- Ta3Ru2Al3 (Pmm2): DFT-PBEsol near-Fermi-level density of states (DOS, window half-width ≈ 0.2 eV) 0.559 states/eV per atom
- cadmoselite (cadmium selenide): DFT-r2SCAN lowest Γ-point phonon frequency excluding acoustic modes (imaginary reported as negative) 31.87 cm^-1
- simple cubic bismuth: DFT-PBEsol (remark: doubtful) mean Fermi velocity ⟨v_F⟩ 16.13 10⁵ m/s
- Ge1 Hf2 O8 Sn1 (Immm): DFT-r2SCAN conduction-band effective mass 0.36 m0
- 4H-silicon carbide (P6_3mc), biaxial ε_∥ = +4.5%, (0001) plane: DFT-PBE (remark: without LO-TO splitting) highest-frequency Γ mode without LO–TO splitting 859 cm^-1 [measured: unstrained SiC (3C (zinc blende), F-43m): highest zone-centre phonon = 797.5 cm⁻¹ (292 K, FTIR reflectance)]
- Ge2 Si3 Sn1 (P3m1): GFN1-xTB (tight binding) cell volume per atom 24.3 Å³/atom
- C2 Nb3 W1 (Cm): DFT-PBE (remark: doubtful: it includes the strain energy of another functional's geometry) formation energy from the elements -0.47 eV per atom
- HfWCoSi2 (I-4m2), +3% biaxial strain in the (001) plane: r2SCAN+rVV10 near-Fermi-level density of states (DOS, window half-width ≈ 0.2 eV) 0.644 states/eV per atom, DOS spin polarization near E_F -12.16 %, largest local magnetic moment (spin contribution) 1.331 Bohr magnetons